DFT results

Ga2AlAsSb2 (P3m1, no. 156), (11-20) facet, 8.5 Å slab | SCAN | computed band gap: 0.9 eV
MgBi2O6 (Pmn21, no. 31) | DFT (PBE) | computed band gap: 0.3 eV [experimental value: MgBi2O6 (trirutile, P42/mnm): band gap = 1.66 eV (powder, UV-Vis diffuse reflectance)]
rhombohedral tungsten disulfide, 2D slab, 3 layers thick | optB88-vdW | computed band gap: 1.2 eV [experimental value: WS2 (R3m): optical gap = 2.0 eV (nanostructure, 1 layer, 295 K, photoluminescence)]
RbKGeF6 (P3m1, no. 156) | HSE06@PBE | computed band gap: 8.1 eV
CuPt-type In0.5Ga0.5As, (11-20) facet, 6.3 Å slab | DFT (PBE) | computed band gap: 0.5 eV [experimental value: In0.5Ga0.5As (alloy, F-43m): band gap = 0.72 eV (polycrystal, 300 K, direct, n = 5e16 to 2.5e18 cm-3, photoconductivity)]
aluminum oxide (R3m, no. 160) | HSE06@PBE | computed band gap: 5.9 eV [experimental value: Al2O3 (phase not stated): band gap = 8.8 eV (approximate)]
SnGeSi10 (P1, no. 1) | hybrid DFT (HSE06) | computed band gap: 0.9 eV
Mg2ZnO3 (Immm, no. 71), (001) facet, 4.5 Å slab | hybrid DFT (HSE06) | computed band gap: 1.7 eV